Q: What does r2SCAN give for Sr₂Pd₉Al₁₆ [#71]?
A: The volume is 17.0 Å³/atom.

Q: What does r2SCAN give for BaCu₂Si [#166]?
A: The volume is 21.2 Å³/atom.

Q: What does r2SCAN give for Ba₂Pd₄Sn₃ [#64]?
A: The volume is 23.3 Å³/atom.

Task: estimate the r2SCAN result for CaIrIn₃Ga [#51].
Answer: volume 22.1 Å³/atom

Task: estimate the r²SCAN+U+rVV10 result for TlCrTiCl6 [C2/c].
Answer: volume 27.5 Å³/atom

Q: What does r2SCAN give for K₃HS₂O₈ [#15]?
A: The volume is 14.1 Å³/atom.
Experimentally, it has a volume of 13.83 Å³/atom (12 K, diffraction).

Q: What does r2SCAN give for CoNi₂Ir₈ [#12]?
A: The volume is 13.4 Å³/atom.

Q: What does r²SCAN+U give for Tl₂MoF₅ [#15]?
A: The volume is 18.1 Å³/atom.

Task: estimate the r²SCAN+rVV10 result for CsRbGeS₃ [#12].
Answer: volume 31.6 Å³/atom

Task: estimate the r2SCAN result for NdRh₃C [#221].
Answer: volume 14.9 Å³/atom

Task: estimate the r2SCAN result for YMn₆In₆ [#44].
Answer: volume 19.6 Å³/atom

Task: estimate the r²SCAN+rVV10 result for Sr₂CaPd₃Bi₄ [#115].
Answer: volume 27.1 Å³/atom

Q: What does r2SCAN give for SrAuGe₂ [#63]?
A: The volume is 23.0 Å³/atom.

Q: What does r²SCAN+rVV10 give for CsK₂InP₂ [#72]?
A: The volume is 33.8 Å³/atom.

Q: What does r²SCAN+rVV10 give for Ba₂CuTe₂F₂ [#115]?
A: The volume is 24.9 Å³/atom.

Q: What does r²SCAN+U+rVV10 give for Ge₃VCl₉ [#9]?
A: The volume is 26.4 Å³/atom.

Q: What does r2SCAN give for CuCdPtO₄ [#74]?
A: The volume is 12.3 Å³/atom.

Task: estimate the r²SCAN+rVV10 result for C₁₂H₁₁NO₄ [#2].
Answer: volume 9.1 Å³/atom

Task: estimate the r²SCAN+rVV10 result for Ru(CO)₆(BF₄)₂ [#87].
Answer: volume 12.5 Å³/atom

Task: estimate the r2SCAN result for PtAlSn [#216].
Answer: volume 19.5 Å³/atom

Q: What does r2SCAN give for ScTaRu₂ [#123]?
A: The volume is 16.0 Å³/atom.

Q: What does r2SCAN give for Ti₃RhC [#63]?
A: The volume is 13.8 Å³/atom.

Q: What does r²SCAN+rVV10 give for La₄RhBr₅ [#12]?
A: The volume is 30.9 Å³/atom.

Q: What does r2SCAN give for Ba₂YSnO₆ [#225]?
A: The volume is 15.6 Å³/atom.